First-principles data

## thiourea phase I (CH4N2S)
HSE06+D3 results
a: 8.459 Å
b: 5.496 Å
cell length c: 7.519 Å
density: 1.446 g/cc
average nearest-neighbor distance: 1.139 Å
observed: a = 8.519 Å (123 K, diffraction, on the paper's own axes)

## C4Cl4S3 in P-1
HSE06+D3 results
a: 7.868 Å
b: 8.060 Å
cell length c: 8.757 Å
density: 1.910 g/cc
average nearest-neighbor distance: 1.645 Å
minimum distance from Cl to its nearest neighbors: 1.682 Å

## cubic K2SnCl6 in Fm-3m
r²SCAN results
a: 10.01 Å
density: 2.717 g/cc
average nearest-neighbor distance: 2.685 Å
observed: a = 9.99 Å (K2PtCl6 type (J1_1)), density 2.71 g/cm³ (cubic)

## C6H8O5 in P2/c, under an applied pressure of 4 GPa
HSE06+D3 results
a: 12.94 Å
b: 3.303 Å
cell length c: 16.37 Å
density: 1.948 g/cc
average nearest-neighbor distance: 1.089 Å
minimum distance from C to its nearest neighbors: 1.077 Å
observed: C6H8O5 (P2/c): a = 13.487 Å (single crystal, 203 K, single-crystal X-ray diffraction, on the paper's own axes)

## Cu4CaSrO6 in Pmm2
r²SCAN results
a: 3.968 Å
b: 11.09 Å
cell length c: 3.476 Å
density: 5.190 g/cc
average nearest-neighbor distance: 1.978 Å

## LuAlLa2O6 in Pm, under uniaxial strain of +2% in the [001] direction
GGA-PBEsol results
a: 5.818 Å
b: 3.827 Å
cell length c: 7.872 Å
density: 5.841 g/cc
average nearest-neighbor distance: 2.021 Å
minimum distance from O to its nearest neighbors: 1.770 Å

## Ni5Ba6O15 in R32, under an applied pressure of 9 GPa
r²SCAN results
a: 9.670 Å
cell length c: 12.52 Å
density: 6.673 g/cc
average nearest-neighbor distance: 2.004 Å
maximum distance from Ba to its first-shell neighbors: 2.937 Å
volumetric strain: -6.817 %
observed: Ni5Ba6O15 (R32) at ambient pressure: a = 9.889, c = 12.867 Å (single crystal, single-crystal X-ray diffraction)

## Zr2WSi2 in P4/mbm, +1.6% biaxial strain in the (001) plane
r²SCAN results
a: 6.805 Å
cell length c: 3.744 Å
density: 8.093 g/cc
average nearest-neighbor distance: 2.585 Å
minimum distance from Si to its nearest neighbors: 2.453 Å
maximum distance from Si to its first-shell neighbors: 2.799 Å